{"compound": "SnGe3S2Se2", "space_group": "Pm", "system": "-1.2% uniaxial strain along [010]", "method": "PBEsol", "reciprocal of the direction-averaged inverse hole effective mass [m₀]": 0.366}
{"compound": "CrI2", "space_group": "P21", "system": "-3% uniaxial strain along [100], other dimensions held", "method": "PBE+D3(BJ)", "maximum local spin moment [μB]": 3.368, "strain energy [meV/atom]": 6.397, "longitudinal stress in uniaxial tension (+) or compression (−) [GPa]": -2.076, "measured": "unstrained CrI2 (Cmc21): ordered moment = 2.95 μB (for Cr, 8 K, time-of-flight neutron powder diffraction)"}
{"compound": "Ti₂PtNiSi₄", "space_group": "Pm", "system": "+0.5% biaxial strain parallel to (010)", "method": "PBE", "V/N [A^3/atom]": 14.6}
{"compound": "orthorhombic MgGeN₂", "method": "SevenNet-l3i5 (machine-learned potential)", "V/N [A^3/atom]": 12.1}
{"compound": "CoNi2Ge6", "space_group": "Immm", "system": "on the lattice of CoNi2Si6", "method": "PBEsol", "calculated energy band gap [eV]": 0.00}
{"compound": "Mg4ZrSiO8", "space_group": "C2/m", "method": "MACE-MPA-0 (machine-learned potential)", "lowest zone-center optical phonon frequency (negative if imaginary) [cm-1]": 108.1}
{"compound": "SrYCo₄C₄", "space_group": "F222", "method": "revPBE", "V/N [A^3/atom]": 11.9}
{"compound": "AgCu₂Sn", "space_group": "F-43m", "method": "PET-MAD-S 1.6 (machine-learned potential)", "heat of formation [eV atom⁻¹]": 0.17}
{"compound": "InGa3O6", "space_group": "Cm", "system": "+4.5% biaxial strain in the (001) plane, other dimensions held", "method": "GFN1-xTB (tight binding)", "strain energy [meV/atom]": 36.56, "mean in-plane stress σ_∥ (positive = tensile) [GPa]": 9.844}
{"compound": "GeTe", "space_group": "Ibam", "method": "MACE-MPA-0 (machine-learned potential)", "remark": "doubtful: it includes the strain energy of another functional's geometry", "E − E_rocksalt [meV/atom]": 104.4}
{"compound": "BaPbTi₂O₆", "space_group": "P4mm", "method": "r2SCAN", "remark": "doubtful", "c-axis length [Å]": 8.104}
{"compound": "Si₃CO₈", "space_group": "Cmmm", "method": "PBEsol", "unit cell dimension a [Å]": 5.900, "cell parameter along the b axis [Å]": 5.938, "c-axis length [Å]": 5.188, "volumetric mass density [g/cm³]": 4.097, "⟨d_NN⟩ [Å]": 1.690}
{"compound": "Mg₃Zn₂O₅", "space_group": "C2/m", "system": "uniaxial strain ε = -3% along [001]", "method": "SevenNet-l3i5 (machine-learned potential)", "V/N [A^3/atom]": 9.7}
{"compound": "Fe₂Co₂Ni", "space_group": "R3m", "system": "-3% biaxial strain parallel to (0001)", "method": "SevenNet-0 (machine-learned potential)", "V/N [A^3/atom]": 10.3}
{"compound": "PtZnSeTe", "space_group": "P4/mmm", "system": "uniaxial strain ε = +2.4% along [110]", "method": "LDA", "electronic DOS in a window of about ±0.2 eV centered on the Fermi energy [states/eV per atom]": 0.368, "⟨v_F⟩ [10⁵ m/s]": 9.253}
{"compound": "LaB₆", "space_group": "Pm-3m", "method": "MACE-MPA-0 (machine-learned potential)", "V/N [A^3/atom]": 10.4, "measured": "volume = 10.26 Å³/atom (diffraction)"}